Task: estimate the SevenNet-l3i5 (machine-learned potential) result for ordered CuMnAs<sub>0.5</sub>Sb<sub>0.5</sub> in P4mm, tetragonal (remark: not the ground state).
Answer: E<sub>form</sub> 0.01 eV/atom

Q: What does TPSS give for Al<sub>2</sub>As<sub>2</sub>InP in Imm2, orthorhombic (remark: doubtful: it includes the strain energy of another functional's geometry)?
A: The E<sub>form</sub> is -0.42 eV/atom.

Q: What does LDA give for Ga2Te5 in I4/m?
A: The volume is 30.0 A^3/atom.

Q: What does r²SCAN give for ordered PbSe<sub>0.6</sub>Te<sub>0.4</sub> in C2/m, monoclinic (-0.8% equibiaxial strain in (0001))?
A: The strain energy E<sub>s</sub> is 0.916 meV per atom and the avg. in-plane stress (+ = tension) is -0.566 GPa.

Task: estimate the optB88-vdW result for ordered Zr<sub>0.5</sub>Ti<sub>0.5</sub>O<sub>2</sub> in Cmmm, orthorhombic (-1.6% equibiaxial strain in (100)).
Answer: strain energy E<sub>s</sub> 9.896 meV per atom and avg. in-plane stress (+ = tension) -8.690 GPa

Q: What does LAK give for C<sub>4</sub>HfMoTi<sub>2</sub> in P2/m, monoclinic (remark: doubtful: it includes the strain energy of another functional's geometry)?
A: The E<sub>form</sub> is -0.72 eV/atom.

Q: What does PBEsol give for HfTi2Nb3N6 in C2/m?
A: The cell parameter a is 13.40 Å, the unit-cell parameter b is 3.064 Å, the unit cell dimension c is 6.178 Å, the ρ is 8.568 g/cm3, the mean NN distance is 2.131 Å and the lattice angle β of the conventional cell is 103.3 °.

Q: What does PBEsol give for antiperovskite CTi<sub>3</sub>Tl (in the unit cell of Ti<sub>3</sub>AlC)?
A: The calculated bandgap is 0.00 eV.

Q: What does RPBE give for In2PAs in R3m?
A: The volume is 29.3 A^3/atom.

Task: estimate the LDA result for HgMnTe<sub>2</sub> in P-3m1, trigonal (remark: doubtful: it relaxed to a cell whose proportions differ from the given one's by over 8%).
Answer: average DOS within approximately ±0.2 eV of the Fermi level 0.485 states/eV per atom, average Fermi velocity 4.482 10⁵ m/s, degree of spin polarisation around E<sub>F</sub> 16.16 % and largest atomic spin magnetic moment 3.472 μB

Q: What does PBEsol give for LiNbS3 in R3c (at 16 GPa)?
A: The ρ is 4.192 g/cm3, the mean NN distance is 2.294 Å and the minimum nearest-neighbour distance for Nb is 2.313 Å.

Task: estimate the LDA result for CoFe<sub>3</sub> in Cmmm, orthorhombic (uniaxial strain ∥ [001]: -1.5%).
Answer: magnetization M 1.94 Bohr magnetons per atom
In experiments on unstrained Fe0.75Co0.25 (alloy, Im-3m), the saturation moment per atom is 2.45 μB (magnetization).